Computed values

Crystal, Symmetry, Case, Functional, Remark, Result, lab value
Ge1 N1 O2 Y1, "Imma, #74", -, MACE-MPA-0+D3(BJ) (machine-learned potential), -, volume 10.8 Å³ per atom, -
Al1 Ir1 Nb1 Ni1, "F4̄3m, #216", -, PET-OMat-S (machine-learned potential), -, formation energy -0.53 eV per atom, -
Ge1 Mo1 O2, "R3̄m, #166", uniaxial strain ε = -2% along [112̄0], rMS-RPBEl, -, mean Fermi velocity 6.238 10⁵ m/s, -
Ti2GaSb3, P-4m2, -, r2SCAN meta-GGA, -, density 7.242 g/cm³; mean distance to the nearest neighbour 2.825 Å; lattice constant a 3.818 Å; lattice constant c 8.347 Å; mean distance from the Ga site to its 8 nearest neighbours 2.790 Å, -
full-Heusler MnCo₂Ge, -, "-4.5% biaxial strain parallel to (001), zero out-of-plane strain", HSE06 hybrid DFT, -, net magnetic moment 1.28 μB per atom, "unstrained MnCo2Ge (L21 Heusler, Fm-3m): saturation moment per atom 1.246 μB (5 K, SQUID magnetometry)"
ordered TaAs₀.₅P₀.₅, "Imm2, #44", -, BEEF-vdW, -, formation energy -0.68 eV per atom, -
In2 La1 Mg6, "P4/mmm, #123", -, HSE06 hybrid DFT, -, lowest optical phonon at the zone centre (negative if imaginary) 58.45 cm⁻¹, -
β-beryllium oxide, -, (110)-plane biaxial strain: +4.5%, AM05, -, "energy relative to the unstrained cell 37.91 meV/atom; mean in-plane stress, positive in tension 18.43 GPa", -
Ga2 N1 Sb1, "Pmc2₁, #26", uniaxial strain ε = -2.4% along [100], HSE06 hybrid DFT, -, volume 18.5 Å³ per atom, -
Ag2 Hg1 Se3 Si1 Te1, "Cm, #8", "+1.5% biaxial strain parallel to (001), zero out-of-plane strain", r2SCAN meta-GGA, -, mean distance to the nearest neighbour 2.480 Å; shortest distance from Se to its first shell of neighbours 2.302 Å; longest distance from Se to its first shell of neighbours 2.820 Å, -
ordered In₀.₅Ga₀.₂₅Al₀.₂₅P₀.₇₅As₀.₂₅, "Cm, #8", -, DFT-LDA, doubtful: it includes the strain energy of another functional's geometry, formation energy -0.32 eV per atom, -
ordered MgS₀.₈Te₀.₂, "I4̄m2, #119", -, HSE06 hybrid DFT, -, formation energy -1.43 eV per atom, -
ordered PbGe₀.₅Si₀.₅, "P3m1, #156", -, r2SCAN+rVV10, -, theoretical band gap 0.00 eV, -
C2 N2 Ta1 Ti3, "P6̄m2, #187", -, DFT (PBEsol), -, formation energy -1.22 eV per atom, -
C3 Si1 Ta1 V1, "P3m1, #156", -, HSE06 hybrid DFT, -, lowest optical phonon at the zone centre (negative if imaginary) 101.8 cm⁻¹, -
Ba1 Bi1 Li2 P1, "I4mm, #107", -, DFT-LDA, -, formation energy -0.80 eV per atom, -
Bi2 O7 Sr2, "Imma, #74", "uniaxial strain ∥ [001]: -2.4%, transverse dimensions constant", M06-SX, -, theoretical band gap 2.36 eV, -
ordered Ge₀.₁₂₅Si₀.₈₇₅, "Cm, #8", fixed SnSi₇ cell, PET-OMat-S (machine-learned potential), without LO-TO splitting, highest zone-center phonon frequency 470 cm⁻¹, -
Ga1 Ni1 Y1, "P6₃/mmc, #194", -, PET-OMat-S (machine-learned potential), -, lowest optical phonon at the zone centre (negative if imaginary) 90.33 cm⁻¹, -
Ti2Pt2GeSi, P-4m2, -1.2% biaxial strain in the (001) plane, TPSS, -, volume 17.0 Å³ per atom, -
Cr1 Cu2 S4, "I4̄2m, #121", external pressure of 4 GPa, r2SCAN+rVV10, without LO-TO splitting, highest zone-center phonon frequency 489 cm⁻¹, -
MgHg2ZnTe2S2, Fmm2, -, BEEF-vdW, -, elastic Debye temperature 163.8 K, -
ordered In₀.₅Ga₀.₅P₀.₂₅As₀.₇₅, "Pmm2, #25", -, MS-B86bl, -, theoretical band gap 0.20 eV, -
C5 N1 Ti3 V3, "P4/mmm, #123", -, r2SCAN meta-GGA, -, formation energy -0.92 eV per atom, -